Calculated properties

DFT (PBEsol) run on w-BN in No. 186, +1% uniaxial strain along [11-20] finished: cell volume per atom = 5.9 Å³ per atom; vs measured: unstrained BN (F-43m): volume 5.91 Å³/atom (diffraction)
DFT (PBEsol) run on TaTiSi4 in No. 38 finished: cell volume per atom = 14.3 Å³ per atom
r2SCAN meta-GGA run on HfN in P63mc finished: cell volume per atom = 14.6 Å³ per atom; vs measured: HfN (Fm-3m): volume 11.53 Å³/atom (diffraction)
SevenNet-l3i5 (machine-learned potential) run on LaAgO3 in No. 221, at 10 GPa finished: cell volume per atom = 13.1 Å³ per atom
DFT (PBE) run on Co6MoSi6 in P6/mmm finished: cell volume per atom = 11.6 Å³ per atom
PBE+U run on PrVNbO6 in No. 5 finished: cell volume per atom = 13.2 Å³ per atom
SevenNet-l3i5+D3(BJ) (machine-learned potential) run on 2H-SiC in P63mc, started as wurtzite finished: cell volume per atom = 10.3 Å³ per atom; vs measured: volume 10.34 Å³/atom (diffraction)
r2SCAN meta-GGA run on ordered Zr0.25Ti0.75O2 in No. 21, +1.6% biaxial strain in the (010) plane finished: cell volume per atom = 12.3 Å³ per atom
r2SCAN+D3(BJ) run on Al4PAs3 in Pmm2, +1% biaxial strain in the (001) plane finished: cell volume per atom = 22.3 Å³ per atom
DFT (PBE) run on CdMnS2 in No. 8 finished: cell volume per atom = 23.6 Å³ per atom
PET-OMat-S (machine-learned potential) run on GaY2BBi4 in P3m1 finished: cell volume per atom = 34.5 Å³ per atom
DFT (PBE) run on AuTlO2 in No. 166 finished: cell volume per atom = 15.0 Å³ per atom
DFT (PBEsol) run on ordered Ta0.375Nb0.625N in No. 6, at 16 GPa finished: cell volume per atom = 10.0 Å³ per atom
PET-OMAD-S (machine-learned potential) run on Pb5Sn2S5Se2 in No. 160 finished: cell volume per atom = 25.9 Å³ per atom
DFT (PBE) run on Ba2ZrTiO6 in No. 25, -1.5% biaxial strain in the (001) plane finished: cell volume per atom = 14.2 Å³ per atom
DFT (PBE) run on BaFe9Ge2 in I41/amd finished: cell volume per atom = 14.3 Å³ per atom
optB88-vdW run on 1T-HfS2 in No. 164 finished: cell volume per atom = 22.3 Å³ per atom
DFT (PBEsol) run on C15 TiCo2 in No. 227 finished: cell volume per atom = 11.7 Å³ per atom; vs measured: volume 12.55 Å³/atom (diffraction)
r2SCAN meta-GGA run on fluorite-type ScH2 in No. 225, +3% biaxial strain in the (001) plane finished: cell volume per atom = 9.4 Å³ per atom; vs measured: unstrained ScH2 (Fm-3m): volume 9.12 Å³/atom (diffraction)
DFT (PBEsol) run on Li6MgF8 in No. 225, +2% biaxial strain in the (110) plane finished: cell volume per atom = 9.3 Å³ per atom
DFT (PBEsol) run on VNiGeSi in No. 6 finished: cell volume per atom = 13.5 Å³ per atom
PBE+U run on Gd4Pd3Bi8 in No. 115 finished: cell volume per atom = 27.4 Å³ per atom
DFT (PBEsol) run on BaSrRu2O6 in No. 38 finished: cell volume per atom = 12.4 Å³ per atom
GFN1-xTB (tight binding) run on MgCdGa4O8 in No. 216, -2% uniaxial strain along [110] finished: cell volume per atom = 11.5 Å³ per atom